Formula; Space group; System; measured; Theory; Result
trigonal Hf1 Mo1 N3 Ti1; P3m1, #156; -; -; PBEsol; "lattice parameter a 3.064 Å; c lattice constant 7.518 Å; density 9.901 g/cm^3; average distance from each atom to its closest neighbor 2.152 Å"
rhombohedral Hf1 O6 Sn1 Zn2; R3, #146; -0.5% strain applied along the [112̄0] axis; -; PBEsol; "lattice parameter a 5.273 Å; c lattice constant 14.20 Å; density 7.657 g/cm^3; average distance from each atom to its closest neighbor 1.998 Å; shortest Zn–X distance (X in the first shell) 1.977 Å; longest Zn bond length in the first coordination shell 1.998 Å"
rhombohedral C5 Nb2 Si3; R3m, #160; +1% strain applied along the [0001] axis; -; PBEsol; "lattice parameter a 3.165 Å; c lattice constant 41.02 Å; density 4.622 g/cm^3; average distance from each atom to its closest neighbor 1.942 Å; shortest C–X distance (X in the first shell) 1.893 Å; longest C bond length in the first coordination shell 2.169 Å"
orthorhombic Co1 Ni1 Pt2; Pmmm, #47; (100) plane strained biaxially by +1.5%; -; PBEsol; "lattice parameter a 2.641 Å; cell parameter along the b axis 3.675 Å; c lattice constant 5.416 Å; density 16.05 g/cm^3; average distance from each atom to its closest neighbor 2.635 Å; shortest Ni–X distance (X in the first shell) 2.639 Å"
monoclinic La1 O6 Sb1 Ti2; Cm, #8; -; -; PBEsol; "lattice parameter a 5.710 Å; cell parameter along the b axis 5.476 Å; c lattice constant 7.909 Å; density 6.102 g/cm^3; average distance from each atom to its closest neighbor 1.998 Å; angle between the a and c axes of the conventional cell 95.48 degrees"
trigonal C1 Pt1 Si1 Sn1; P3m1, #156; under an applied pressure of 3 GPa; -; PBE; "lattice parameter a 3.275 Å; c lattice constant 13.99 Å; density 9.040 g/cm^3; average distance from each atom to its closest neighbor 2.142 Å; shortest Sn–X distance (X in the first shell) 2.104 Å; longest Sn bond length in the first coordination shell 2.741 Å"
monoclinic Ba2 Bi1 O6 Ta1; C2/m, #12; -; -; PBEsol; "lattice parameter a 10.39 Å; cell parameter along the b axis 6.009 Å; c lattice constant 6.086 Å; density 8.139 g/cm^3; average distance from each atom to its closest neighbor 2.160 Å; angle between the a and c axes of the conventional cell 125.2 degrees"
monoclinic Nb1 Pd1 Se6 Ta1; Cm, #8; -; -; r2SCAN+rVV10; "lattice parameter a 12.61 Å; cell parameter along the b axis 3.382 Å; c lattice constant 10.48 Å; density 7.084 g/cm^3; average distance from each atom to its closest neighbor 2.527 Å; angle between the a and c axes of the conventional cell 116.5 degrees"
orthorhombic ordered Si₃.₅Ge₁.₅C₂; Imm2, #44; (001) plane strained biaxially by -1.2%; -; PBEsol; "lattice parameter a 3.148 Å; cell parameter along the b axis 24.80 Å; c lattice constant 4.875 Å; density 4.037 g/cm^3; average distance from each atom to its closest neighbor 2.003 Å; shortest C–X distance (X in the first shell) 1.898 Å"
orthorhombic Ag1 Cr2 Ga3 O8; Pmna, #53; -; -; PBE+U; "lattice parameter a 6.068 Å; cell parameter along the b axis 6.470 Å; c lattice constant 8.079 Å"
orthorhombic Ba5 P4; Pnma, #62; -0.8% strain applied along the [001] axis; Ba5 P4 (Pnma): a = 8.33, b = 16.503, c = 8.405 Å (diffraction, on the paper's own axes); PBEsol; "lattice parameter a 8.303 Å; cell parameter along the b axis 16.45 Å; c lattice constant 8.311 Å; density 4.743 g/cm^3; average distance from each atom to its closest neighbor 2.982 Å; shortest Ba–X distance (X in the first shell) 3.162 Å"
monoclinic ordered Ba₂ZnAs₀.₅P₀.₅Bi; Cm, #8; -; -; PBE; "lattice parameter a 15.61 Å; cell parameter along the b axis 6.886 Å; c lattice constant 7.134 Å; density 5.832 g/cm^3; average distance from each atom to its closest neighbor 2.937 Å; angle between the a and c axes of the conventional cell 116.6 degrees"
orthorhombic ordered Hf₀.₂₅Zr₀.₇₅O₂; Amm2, #38; -; -; PBEsol; "lattice parameter a 3.575 Å; cell parameter along the b axis 7.148 Å; c lattice constant 10.33 Å; density 7.298 g/cm^3; average distance from each atom to its closest neighbor 2.066 Å"
orthorhombic C3 Ge5; Amm2, #38; under an applied pressure of 10 GPa; -; PBE; "lattice parameter a 3.221 Å; cell parameter along the b axis 6.896 Å; c lattice constant 10.14 Å; density 5.885 g/cm^3; average distance from each atom to its closest neighbor 1.937 Å; shortest Ge–X distance (X in the first shell) 1.956 Å"
monoclinic Mo2 N5 Ti2 Zr1; C2/m, #12; (001) plane strained biaxially by -1%; -; PBE; "lattice parameter a 9.713 Å; cell parameter along the b axis 4.276 Å; c lattice constant 6.864 Å; density 7.237 g/cm^3; average distance from each atom to its closest neighbor 2.081 Å; shortest Mo–X distance (X in the first shell) 2.081 Å"
GeSi3C4; Pm; -; -; PBEsol; "lattice parameter a 6.306 Å; cell parameter along the b axis 2.728 Å; c lattice constant 6.885 Å; density 2.910 g/cm^3; average distance from each atom to its closest neighbor 1.777 Å; angle between the a and c axes of the conventional cell 99.22 degrees"
hexagonal C3 N8 Sn3; P6̄, #174; under an applied pressure of 10 GPa; -; PBE; "lattice parameter a 7.474 Å; c lattice constant 2.902 Å; density 5.964 g/cm^3; average distance from each atom to its closest neighbor 1.630 Å"
orthorhombic Pb3 Si2 Sn3; Pmm2, #25; under an applied pressure of 1 GPa; -; PBEsol; "lattice parameter a 4.376 Å; cell parameter along the b axis 4.473 Å; c lattice constant 13.11 Å; density 6.690 g/cm^3; average distance from each atom to its closest neighbor 2.716 Å; shortest Pb–X distance (X in the first shell) 2.687 Å"
monoclinic ordered Ga₀.₅Al₀.₅Sb; C2/m, #12; (001) plane strained biaxially by -1%; -; r²SCAN; "lattice parameter a 6.512 Å; cell parameter along the b axis 4.959 Å; c lattice constant 6.546 Å; density 6.152 g/cm^3; average distance from each atom to its closest neighbor 2.809 Å; shortest Sb–X distance (X in the first shell) 2.788 Å"
monoclinic Ag4 Mn1 O6 Se1; C2/c, #15; -; -; PBE+U; "lattice parameter a 11.24 Å; cell parameter along the b axis 11.48 Å; c lattice constant 5.290 Å; angle between the a and c axes of the conventional cell 108.5 degrees"
monoclinic Nb1 O5 Ta1; Cm, #8; -; -; PBE; "lattice parameter a 8.599 Å; cell parameter along the b axis 6.743 Å; c lattice constant 5.845 Å; density 4.581 g/cm^3; average distance from each atom to its closest neighbor 1.874 Å; angle between the a and c axes of the conventional cell 130.8 degrees"
Zn2Ge2AsP3; C2; -; -; r²SCAN; "lattice parameter a 12.14 Å; cell parameter along the b axis 5.492 Å; c lattice constant 5.511 Å; density 4.493 g/cm^3; average distance from each atom to its closest neighbor 2.352 Å; angle between the a and c axes of the conventional cell 116.8 degrees"
tetragonal As1 P1 Pb1 Zn2; P4mm, #99; -; -; PBE; "lattice parameter a 4.149 Å; c lattice constant 7.011 Å; density 6.106 g/cm^3; average distance from each atom to its closest neighbor 2.612 Å"
hexagonal Cl3 In2 Mn2 N3; P6̄m2, #187; -; -; PBE; "lattice parameter a 3.626 Å; c lattice constant 15.00 Å; density 4.743 g/cm^3; average distance from each atom to its closest neighbor 2.241 Å"
orthorhombic ordered Zr₀.₅Ti₀.₅Si₂; Amm2, #38; -0.5% strain applied along the [010] axis; -; PBE; "lattice parameter a 3.630 Å; cell parameter along the b axis 3.606 Å; c lattice constant 14.26 Å; density 4.473 g/cm^3; average distance from each atom to its closest neighbor 2.541 Å; shortest Ti–X distance (X in the first shell) 2.617 Å"
monoclinic Nb1 V1 W2; P2/m, #10; -; -; PBE; "lattice parameter a 2.756 Å; cell parameter along the b axis 4.467 Å; c lattice constant 5.242 Å; density 13.35 g/cm^3; average distance from each atom to its closest neighbor 2.717 Å; angle between the a and c axes of the conventional cell 99.75 degrees"
ZnV2O6; C2; -; density = 4350 kg/m³, or 4.35 g/cm³; PBEsol; "lattice parameter a 9.786 Å; cell parameter along the b axis 3.600 Å; c lattice constant 6.737 Å; density 3.715 g/cm^3; average distance from each atom to its closest neighbor 1.737 Å; angle between the a and c axes of the conventional cell 97.40 degrees"
CrBiMoSb3; Pm; +1.2% uniaxial strain along [100]; -; PBEsol; "lattice parameter a 6.253 Å; cell parameter along the b axis 3.206 Å; c lattice constant 6.936 Å; density 8.628 g/cm^3; average distance from each atom to its closest neighbor 2.718 Å; shortest Mo–X distance (X in the first shell) 2.710 Å"
trigonal Hf1 Te2; P3̄m1, #164; (0001) plane strained biaxially by -2%; unstrained Hf1 Te2 (1T, P-3m1): a = 3.95, c = 6.69 Å; PBE+D3(BJ); "lattice parameter a 3.811 Å; c lattice constant 6.636 Å; density 8.629 g/cm^3; average distance from each atom to its closest neighbor 2.859 Å; shortest Te–X distance (X in the first shell) 2.859 Å; longest Te bond length in the first coordination shell 2.859 Å"
rhombohedral ordered PbS₀.₅Se₀.₅; R3m, #160; -; -; PBE; "lattice parameter a 4.775 Å; c lattice constant 23.45 Å; density 5.650 g/cm^3; average distance from each atom to its closest neighbor 2.908 Å; shortest interatomic distance involving Pb 2.886 Å"
monoclinic Al1 N4 Sc2 Y1; P2/m, #10; -; -; PBEsol; "lattice parameter a 5.505 Å; cell parameter along the b axis 3.180 Å; c lattice constant 5.543 Å; density 4.765 g/cm^3; average distance from each atom to its closest neighbor 2.211 Å; angle between the a and c axes of the conventional cell 109.9 degrees"
tetragonal Bi2 Sn1 Te4; I4̄m2, #119; -0.5% strain applied along the [001] axis; unstrained Bi2 Sn1 Te4 (trigonal, R-3m): density = 7.49 g/cm³ (calculated from lattice parameters); PBE; "lattice parameter a 6.323 Å; c lattice constant 12.51 Å; density 6.951 g/cm^3; average distance from each atom to its closest neighbor 3.137 Å; shortest Bi–X distance (X in the first shell) 3.127 Å; longest Bi bond length in the first coordination shell 3.162 Å"